Calculated properties

Formula  Space group  experiment  Theory  Result
Co₈MnHf₃  R3m, #160  -  r2SCAN meta-GGA  electron occupation of the 5d subshell per hafnium atom 3.2; centroid of the occupied Hf 5d PDOS (EF = 0) -2.80 eV; electron occupation of the 3d subshell per manganese atom 5.6; centroid of the occupied Mn 3d PDOS (EF = 0) -2.82 eV; electron occupation of the 3d subshell per cobalt atom 7.8; centroid of the occupied Co 3d PDOS (EF = 0) -2.55 eV
CrNiAs  P-62m  saturation moment per atom 0.3713 μB (powder, 4.2 K, SQUID magnetometry)  r2SCAN meta-GGA  magnetic moment 1.05 Bohr magnetons per atom